Simulation summary

RS-DDH run on Na4CoO4 (space group P-1), Cl substituting for O (site 4 of 4), 1 in 16 (remark: not the ground state) finished: calculated largest eigenvalue gap in the neighborhood of the Fermi level = 4.025 eV, calculated HOMO-LUMO energy gap ΔEHL = 4.025 eV, total magnetization of the cell = 19 μ_B, largest atomic spin magnetic moment = 3.203 μ_B
hybrid DFT (HSE06) run on HgNaKTe2 (space group I-4m2) finished: calculated largest eigenvalue gap in the neighborhood of the Fermi level = 0.952 eV, calculated HOMO-LUMO energy gap ΔEHL = 0.952 eV
HSE12 run on LiK5Sb2 (space group R-3m), substitutional Mg on the Li site (Mg_Li), 1 out of 4 finished: calculated largest eigenvalue gap in the neighborhood of the Fermi level = 0.803 eV, largest atomic spin magnetic moment = 0.026 μ_B
PBE0 run on zinc blende SiC, substitutional Cd on the Si site (Cd_Si), 1 out of 27 finished: calculated largest eigenvalue gap in the neighborhood of the Fermi level = 0.858 eV, calculated HOMO-LUMO energy gap ΔEHL = 0.000 eV, total magnetization of the cell = 2 μ_B, largest atomic spin magnetic moment = 0.195 μ_B; vs observed: undoped SiC (3C, F-43m): band gap 2.2 eV (bulk)
r²SCAN+rVV10 run on MnNa2TeO6 (space group R3), substitutional vanadium on the Mn site, 1 out of 4 finished: calculated largest eigenvalue gap in the neighborhood of the Fermi level = 1.443 eV, calculated HOMO-LUMO energy gap ΔEHL = 0.942 eV
DFT (r2SCAN) run on Ta4SrO11 (space group P6322), substitutional Cr on the Ta site (Cr_Ta) (site 1 of 2), 1 out of 8 (remark: doubtful) finished: calculated largest eigenvalue gap in the neighborhood of the Fermi level = 0.866 eV
DD-r²SCANH run on SnCdNa2O4 (space group P2/m), neutral Na antisite on the Sn site (Na_Sn), supercell size: 32 atoms finished: calculated largest eigenvalue gap in the neighborhood of the Fermi level = 1.902 eV, calculated HOMO-LUMO energy gap ΔEHL = 0.000 eV, total magnetization of the cell = 3 μ_B, largest atomic spin magnetic moment = 0.720 μ_B
r²SCAN+D3(BJ) run on AlAs (space group P42/mnm), substitutional Sn on the As site (Sn_As), 1 out of 16 finished: calculated largest eigenvalue gap in the neighborhood of the Fermi level = 1.151 eV, calculated HOMO-LUMO energy gap ΔEHL = 0.000 eV; vs observed: undoped AlAs (F-43m): band gap 2.16 eV (approximate)
rev-vdW-DF2 run on Sn2Hf2S5Se3 (space group P3m1), substitutional I on the S site (I_S) (site 4 of 5), 1 out of 15 (remark: doubtful) finished: calculated largest eigenvalue gap in the neighborhood of the Fermi level = 0.335 eV
DFT (r2SCAN) run on PNO (space group P32) finished: calculated largest eigenvalue gap in the neighborhood of the Fermi level = 6.186 eV, calculated HOMO-LUMO energy gap ΔEHL = 6.186 eV
hybrid DFT (HSE06) run on VScO4 (space group P2/c), neutral vanadium antisite on the Sc site, supercell size: 48 atoms finished: calculated largest eigenvalue gap in the neighborhood of the Fermi level = 2.302 eV, calculated HOMO-LUMO energy gap ΔEHL = 2.302 eV, total magnetization of the cell = 2 μ_B, largest atomic spin magnetic moment = 1.603 μ_B; vs observed: undoped VScO4 (I41/amd): optical gap 3.49 eV (77 K, lowest band of the luminescence excitation spectrum)
DFT (r2SCAN) run on monoclinic Gd2O3, substitutional Sc on the Gd site (Sc_Gd) (site 1 of 3), 1 out of 12 finished: calculated largest eigenvalue gap in the neighborhood of the Fermi level = 3.945 eV, calculated HOMO-LUMO energy gap ΔEHL = 3.945 eV; vs observed: Gd2O3 (C2/m): optical gap 5.1 eV (roughly, at an unstated temperature, by electron energy-loss spectroscopy, on a thinned polycrystal)
hybrid DFT (HSE06) run on Sb2Se2Te (space group R-3m), substitutional Fe on the Sb site (Fe_Sb), 1 out of 14 finished: calculated largest eigenvalue gap in the neighborhood of the Fermi level = 0.837 eV, calculated HOMO-LUMO energy gap ΔEHL = 0.837 eV, total magnetization of the cell = 5 μ_B, largest atomic spin magnetic moment = 3.867 μ_B
hybrid DFT (HSE06) run on β-HgS (space group F-43m) finished: calculated largest eigenvalue gap in the neighborhood of the Fermi level = 0.460 eV, calculated HOMO-LUMO energy gap ΔEHL = 0.460 eV; vs observed: HgS (F-43m): optical gap 0.54 eV (film, absorption edge from transmission and reflection)
DFT (r2SCAN) run on Cd4Al6O12Te (space group I-43m), neutral Cd interstitial, 46-atom cell finished: calculated largest eigenvalue gap in the neighborhood of the Fermi level = 2.067 eV, calculated HOMO-LUMO energy gap ΔEHL = 1.411 eV
hybrid DFT (HSE06) run on Th2S3-type Ti2O3, substitutional Hf on the Ti site (Hf_Ti) (site 2 of 2), 6.25% Hf doping finished: calculated largest eigenvalue gap in the neighborhood of the Fermi level = 0.767 eV, calculated HOMO-LUMO energy gap ΔEHL = 0.767 eV; vs observed: undoped Ti2O3 (corundum): band gap 0.1 eV (approximate, low-temperature semiconducting phase)
MVS run on Zn3S2Se (space group P31m), substitutional Sb on the Zn site (Sb_Zn) (next to 4 S), 16.7% Sb doping (remark: doubtful: the cells may differ in a second way, such as a distortion that only some of them made, so their differences needn't come from the stated change) finished: calculated largest eigenvalue gap in the neighborhood of the Fermi level = 0.713 eV
hybrid DFT (HSE06) run on IrNaRb2Cl6 (space group I4/m), neutral Cl self-interstitial (Cl_i), supercell size: 30 atoms finished: calculated largest eigenvalue gap in the neighborhood of the Fermi level = 2.291 eV, calculated HOMO-LUMO energy gap ΔEHL = 0.252 eV, total magnetization of the cell = 1 μ_B, largest atomic spin magnetic moment = 0.268 μ_B
DFT (r2SCAN) run on alpha-V2O5 (space group Pmmn), substitutional Mn on the vanadium site (Mn_V), 6.25% Mn doping finished: calculated largest eigenvalue gap in the neighborhood of the Fermi level = 0.919 eV, calculated HOMO-LUMO energy gap ΔEHL = 0.834 eV; vs observed: undoped V2O5 (Pmmn): band gap 2.3 eV
HSEsol run on SnGeSi2Se8 (space group C2), neutral vacancy on the Se sublattice (V_Se) (site 3 of 4), supercell size: 48 atoms finished: calculated largest eigenvalue gap in the neighborhood of the Fermi level = 2.340 eV, calculated HOMO-LUMO energy gap ΔEHL = 2.340 eV
HISS run on MnBa2O3 (space group C2/c), substitutional F on the O site (F_O) (site 2 of 4), 1 out of 12 (remark: not the ground state) finished: calculated largest eigenvalue gap in the neighborhood of the Fermi level = 1.484 eV, calculated HOMO-LUMO energy gap ΔEHL = 1.484 eV, total magnetization of the cell = 19 μ_B, largest atomic spin magnetic moment = 4.175 μ_B
DFT (r2SCAN) run on SnSi9 (space group Cm) finished: calculated largest eigenvalue gap in the neighborhood of the Fermi level = 0.392 eV, calculated HOMO-LUMO energy gap ΔEHL = 0.392 eV
DFT (r2SCAN) run on open-framework Si (Si24) (space group Cmcm), Pb substituting for Si (site 3 of 3), 1 in 60 finished: calculated largest eigenvalue gap in the neighborhood of the Fermi level = 0.658 eV, calculated HOMO-LUMO energy gap ΔEHL = 0.658 eV; vs observed: undoped Si (Cmcm): band gap 1.29 eV (powder, optical absorption edge)
DFT (LDA) run on Ca5SrSe6 (space group C2/m), substitutional Cl on the Se site (Cl_Se) (site 1 of 2), 1 out of 18 finished: calculated largest eigenvalue gap in the neighborhood of the Fermi level = 1.974 eV, calculated HOMO-LUMO energy gap ΔEHL = 0.000 eV
mBEEF run on Al3In5P2As6 (space group Cm), substitutional Te on the P site (Te_P) (next to 2 Al and 2 In), 1 out of 4 finished: calculated largest eigenvalue gap in the neighborhood of the Fermi level = 0.772 eV, calculated HOMO-LUMO energy gap ΔEHL = 0.000 eV
hybrid DFT (HSE06) run on LuCaNaH6 (space group P-6), neutral Lu antisite on the Na site (Lu_Na), supercell size: 54 atoms finished: calculated largest eigenvalue gap in the neighborhood of the Fermi level = 4.118 eV, calculated HOMO-LUMO energy gap ΔEHL = 0.000 eV
B1WC run on LiNbO3-type PbZnO3 (space group R3c), neutral vacancy on the Pb sublattice (V_Pb), supercell size: 40 atoms finished: calculated largest eigenvalue gap in the neighborhood of the Fermi level = 0.312 eV, calculated HOMO-LUMO energy gap ΔEHL = 0.000 eV, total magnetization of the cell = 4 μ_B, largest atomic spin magnetic moment = 0.687 μ_B
hybrid DFT (HSE06) run on CuLaCaSSe2 (space group Cmcm), neutral vacancy on the S sublattice (V_S), supercell size: 36 atoms finished: calculated largest eigenvalue gap in the neighborhood of the Fermi level = 0.869 eV, calculated HOMO-LUMO energy gap ΔEHL = 0.644 eV
hybrid DFT (HSE06) run on In4P2AsSb (space group P-4m2), Se substituting for Sb, 1 in 4 finished: calculated largest eigenvalue gap in the neighborhood of the Fermi level = 0.329 eV, calculated HOMO-LUMO energy gap ΔEHL = 0.000 eV
SOGGA run on VInO4-III, substitutional Al on the vanadium site (Al_V), 1 out of 6 (remark: doubtful) finished: calculated largest eigenvalue gap in the neighborhood of the Fermi level = 2.671 eV
hybrid DFT (HSE06) run on MnNaSi2O6 (space group C2/c), substitutional Pt on the Mn site (Pt_Mn), 1 out of 4 finished: calculated largest eigenvalue gap in the neighborhood of the Fermi level = 2.166 eV, calculated HOMO-LUMO energy gap ΔEHL = 2.166 eV, total magnetization of the cell = 13 μ_B, largest atomic spin magnetic moment = 4.357 μ_B
PBEsol+D3 run on Cd4Se3Te (space group Amm2), neutral Se interstitial, 32-atom cell finished: calculated largest eigenvalue gap in the neighborhood of the Fermi level = 0.513 eV, calculated HOMO-LUMO energy gap ΔEHL = 0.513 eV